Calculated properties

Within DFT-r2SCAN, Ca5Pd2Si (I4/mcm) is found to have a volume per atom of 26.4 Å³/atom.
CuNaO2 (C2/m, #12) was studied in DFT-PBEsol, where its volume per atom equals 11.6 Å³/atom. Experiment gives it a volume of 11.45 Å³/atom (diffraction).
Within DFT-r2SCAN, Li4NaCl5 (R-3m, #166) is found to have a volume per atom of 17.8 Å³/atom.
Within DFT-r2SCAN, InNa5O4 (Pmmn, #59) is found to have a volume per atom of 15.2 Å³/atom.
Within rev-vdW-DF2, SrTl2XeS2 (P-3m1, #164) is found to have a volume per atom of 34.9 Å³/atom.
Within optB86b-vdW, Si2O3Cl2 (P321) is found to have a volume per atom of 22.9 Å³/atom. Experimentally, Si2O3Cl2 (R-3) has a volume of 20.34 Å³/atom (291 K, diffraction).
Ru4Sc5Sr (P4/nmm, #129) was studied in DFT-r2SCAN, where its volume per atom equals 22.6 Å³/atom.
Within DFT-r2SCAN, NaCl-type AmO is found to have a volume per atom of 16.0 Å³/atom.
Within DFT-r2SCAN, AlNiDy (P-62m, #189) is found to have a volume per atom of 17.8 Å³/atom.
Rh3Ru3Na2P5 (I-4m2, #119) was studied in r2SCAN+rVV10, where its volume per atom equals 15.0 Å³/atom.
In3KCl4 (P21/m, #11) was studied in r2SCAN+rVV10, where its volume per atom equals 29.1 Å³/atom.
ThNCl (P4/nmm, #129) was studied in DFT-HSE06, where its volume per atom equals 19.4 Å³/atom.
Within DFT-r2SCAN, Cu3AcCa3Si3 (P21/m, #11) is found to have a volume per atom of 22.7 Å³/atom.
CrBeO4 (I-4, #82) was studied in r2SCAN+U, where its volume per atom equals 14.8 Å³/atom.
Within r2SCAN+rVV10, TaNa3I2F6 (P-1, #2) is found to have a volume per atom of 21.2 Å³/atom.
Within DFT-r2SCAN, behierite (TaBO4) is found to have a volume per atom of 8.8 Å³/atom. In experiments on it, the volume is 8.82 Å³/atom (diffraction).
AgXeI (P4/nmm, #129) was studied in r2SCAN+D4, where its volume per atom equals 41.9 Å³/atom.
Cu2ThGe2 (I4/mmm, #139) was studied in r2SCAN+rVV10, where its volume per atom equals 17.4 Å³/atom.
Within r2SCAN+rVV10, SrBr2 (Pnma, #62) is found to have a volume per atom of 34.1 Å³/atom. As measured, it has a volume of 37.65 Å³/atom (diffraction).
Ru2Si (Pnma, #62) was studied in DFT-r2SCAN, where its volume per atom equals 13.0 Å³/atom.
Within r2SCAN+rVV10, NiAcGe (P4/nmm, #129) is found to have a volume per atom of 22.3 Å³/atom.
Ni2MoAs3 (P-6m2, #187) was studied in DFT-r2SCAN, where its volume per atom equals 14.8 Å³/atom.
LuTcO5 (I-4) was studied in r2SCAN+rVV10, where its volume per atom equals 15.4 Å³/atom.
PbLi2O3 (C2/c, #15) was studied in r2SCAN+rVV10, where its volume per atom equals 10.5 Å³/atom.